Calculated properties

HSE06@PBE predicts that anti-K2NiF4-type Sr4P2O has a computed bandgap of 2.04 eV. PBE gives MgNb2O6 (magnesium niobate) (P-42_1m) a computed bandgap of 2.53 eV. Experiment gives MgNb2O6 (Pbcn) an optical gap of 4.2 eV (single crystal, 15 K, optical absorption edge). PBE gives LiAu2 (P-3m1) a computed bandgap of 0.00 eV. HSE06@PBE predicts that Ga6PN5 (P31m) has a computed bandgap of 2.45 eV. PBE0@PBE predicts that BeZnSeTe (R3m) has a computed bandgap of 2.70 eV. AM05 predicts that NbP (niobium phosphide) (I4_1md) (+3% biaxial strain in the (110) plane) has a computed bandgap of 0.00 eV. As measured, unstrained NbP (non-centrosymmetric tetragonal, I41md) has a band gap of 0 eV (metallic, no gap). r²SCAN predicts that YScTa2O8 (C2) has a computed bandgap of 4.26 eV. r2SCAN+rVV10 predicts that Hf2ZrCN2 (C2) has a computed bandgap of 0.00 eV.